NdBi3O4Cl4 [Pmm2, No. 25]
functional: r²SCAN
remark: 4f levels left out
calculated E_gap: 3.13 eV

wolframite-type scandium niobate
functional: QSGW
calculated E_gap: 6.63 eV
observed: band gap = 4.8 eV (monoclinic wolframite-type, powder, UV-vis diffuse reflectance)